DFT results

BiVSe4 (P2/m) was studied in PBE+D3(BJ), where its a equals 5.524 Å, its length of lattice vector b equals 3.633 Å, its length of lattice vector c equals 6.940 Å, its density equals 6.878 g/cm^3, its conventional unit cell angle β equals 93.58 deg and its average spacing between neighboring layers equals 5.513 Å.
Experimentally, Co2B (I4/mcm) has a = 5.016, c = 4.22 Å (diffraction) and a density of 8.05 g/cm³ (tetragonal). Within DFT-PBEsol, Co2B (I4/mcm) is found to have an a of 4.901 Å, a length of lattice vector c of 4.174 Å, a density of 8.523 g/cm^3, a mean NN distance of 2.098 Å and a shortest interatomic distance of 2.087 Å.
A neutral W-on-Se antisite (WSe) (site 2 of 2) in W3S4Se2 (Cm) (supercell of 27 atoms) was studied in DFT-PBE, where its total spin moment per cell equals 2 Bohr magnetons and its largest atomic spin magnetic moment equals 1.983 Bohr magnetons.
Within r²SCAN+rVV10, a neutral missing Se atom (VSe) (site 2 of 3) in Sb2SeTe2 (P1) (30-atom simulation cell, with respect to the elemental phases) (remark: doubtful: it includes the strain energy of another functional's geometry) is found to have a defect formation energy of 1.51 eV.
Ge3Si2C(100) surface (Imm2) (7.3 Å thick film) was studied in PW91 (remark: doubtful: it includes the strain energy of another functional's geometry), where its surface formation energy equals 1.13 J m⁻².
Within r²SCAN+D3(BJ), a neutral S-on-Se antisite in Sn2S3Se (Imm2) (24-atom cell, from the pure elements) (remark: doubtful: it includes the strain energy of another functional's geometry) is found to have a defect formation energy of -0.23 eV.
Experiment gives Ru2Si3 (P-4c2) a band gap of 0.44 eV (tetragonal, high-temperature phase, above 1200 K, high-temperature resistivity). tetragonal Ru2Si3 was studied in DFT-PBE, where its calculated widest band gap in the vicinity of the Fermi level equals 0.411 eV and its calculated HOMO-LUMO energy gap ΔEHL equals 0.411 eV.
The (10-10) surface of Zr2AlN (P63/mmc) (5.6 Å film) was studied in DFT (r2SCAN) (remark: doubtful: it includes the strain energy of another functional's geometry), where its surface formation energy equals 2.07 J m⁻².
Within DFT-PBE, Fe2PtNi9(0001) surface (P-3m1) (12.4 Å thick film) is found to have a net magnetization of 0.99 μB/atom.
Within SevenNet-0 (machine-learned potential), LuScTa2O8 (Cm) is found to have a mean atomic volume of 14.5 Å³ per atom.
HfZr2TiO8 (I-4) was studied in HSE03, where its calculated widest band gap in the vicinity of the Fermi level equals 4.739 eV and its calculated HOMO-LUMO energy gap ΔEHL equals 4.739 eV.
chalcopyrite CuInS2(110) surface (I-42d) (3.9 Å thick film) was studied in PBE+D3 (remark: doubtful: it includes the strain energy of another functional's geometry), where its surface formation energy equals 0.57 J m⁻².
Within AM05, a nanosheet of ZrPI (P3m1) (2 layers thick) is found to have a hole effective mass (harmonic mean over directions) of 0.363 m_0.
Within DFT-PBEsol, SnCd2Se2Te (P3m1) is found to have an a of 4.147 Å and a length of lattice vector c of 10.09 Å.
Experiment gives RuAl2 (Fddd) a = 4.716, b = 8.011, c = 8.788 Å (powder, X-ray Rietveld refinement, on the paper's own axes). Within DFT (r2SCAN), C54 RuAl2 is found to have an a of 4.704 Å, a length of lattice vector b of 7.977 Å and a length of lattice vector c of 8.781 Å.
Pt2GeSi(100) surface (Pmn21) (3.7 Å thick film) was studied in DFT-PBE, where its mean NN distance equals 2.457 Å, its film thickness t from the outermost nuclear positions equals 2.993 Å and its shortest interatomic distance equals 2.416 Å.
In experiments on Pt (Fm-3m), the mean surface energy is 2.49 J/m² (by extrapolating the liquid's surface tension to 0 K). Within MEAM (force field), Pt(111) surface (Fm-3m) (6.9 Å thick film) is found to have a surface formation energy of 1.71 J m⁻².
CdIn2Se4(101) surface (I-42m) (10.6 Å thick film) was studied in DFT-PBE, where its mean NN distance equals 2.568 Å, its film thickness t from the outermost nuclear positions equals 9.653 Å and its shortest interatomic distance equals 2.490 Å.
Within rev-vdW-DF2, a nanosheet of HfTiN2Cl2 (Pmm2) (1-layer slab) (remark: doubtful) is found to have an IP of 6.17 eV.
A neutral missing N atom (VN) in ScInN2 (R-3m) (supercell of 28 atoms) was studied in DFT-PBE, where its avg. 1NN radial relaxation around the defect (+ outward, − inward) equals 0.021 Å and its maximum host-atom displacement equals 0.129 Å.
ZnIn2 (I4/mcm) was studied in DFT-PBE, where its a equals 7.064 Å, its length of lattice vector c equals 5.598 Å, its density equals 7.015 g/cm^3, its mean NN distance equals 2.941 Å and its shortest interatomic distance equals 2.799 Å.
HfTaNbC3(11-20) surface (P3m1) (6.4 Å thick film) was studied in DFT (r2SCAN), where its density of states N(E) averaged over approximately EF ± 0.2 eV equals 0.360 states/eV per atom.
Within rSCAN, Al2PAs(11-20) surface (R3m) (7.9 Å thick film) is found to have an electron affinity (EA) of 4.36 eV.
SnGe2Te3 (Cm) was studied in HSE03, where its calculated bandgap equals 0.39 eV.
Within HSE06@PBE, Ga2AlPAs2(11-20) surface (P3m1) (7.9 Å thick film) is found to have a calculated bandgap of 1.74 eV.
Within DFT-PBEsol, a neutral O vacancy (site 5 of 7) in ScInGeSiO7 (P1) (33-atom cell) is found to have an avg. 1NN radial relaxation around the defect (+ outward, − inward) of -0.367 Å and a maximum host-atom displacement of 0.539 Å.
Within DFT (r2SCAN), GaAl2P3 (Imm2) is found to have a bulk modulus of 90 GPa.
TaNbMoWAs8 (Cm) was studied in DFT (LDA) (remark: doubtful: it includes the strain energy of another functional's geometry), where its ΔHf equals -0.38 eV atom⁻¹.
Al2AsSb (R3m) was studied in MACE-MPA-0 (machine-learned potential), where its ΔHf equals -0.29 eV atom⁻¹.
Within DFT (LDA), Ga2AlAs3(11-20) surface (P3m1) (8.1 Å thick film) is found to have an electron affinity (EA) of 4.09 eV.
Within PET-OMAD-S (machine-learned potential), SnMoS2Se2 (Pm) (remark: doubtful: it includes the strain energy of another functional's geometry) is found to have a ΔHf of -0.33 eV atom⁻¹.
Within DFT (LDA), Sc3In2N5(100) surface (C2/m) (4.7 Å thick film) (remark: doubtful: it includes the strain energy of another functional's geometry) is found to have a surface formation energy of 3.27 J m⁻².